Computed values

compound & space group & system & theory & remark & result & experiment \\
\hline
gallium(III) phosphide & R3̄m & - & PBEsol & - & volume per atom 21 Å³/atom & GaP (F-43m): volume = 20.24 Å³/atom (diffraction) \\
ordered Hf₀.₅Ti₀.₅O₂ & Pmmm & (001) in-plane biaxial strain of +2% & r²SCAN & - & direction-averaged in-plane stress σ_ip (positive for tension) 11.09 GPa & - \\
CoAgCu₂ & Pmm2 & -0.8% uniaxial deformation along [001] & PBEsol & doubtful & avg. transverse strain ε_T 0.260 % & - \\
GaAl₅P₃Sb₃ & Cm & +2% uniaxial deformation along [010], cell otherwise fixed & PET-OMat-S (machine-learned potential) & - & strain-induced change in total energy 3.229 meV atom⁻¹; σ_uniaxial (tensile > 0) 2.013 GPa & - \\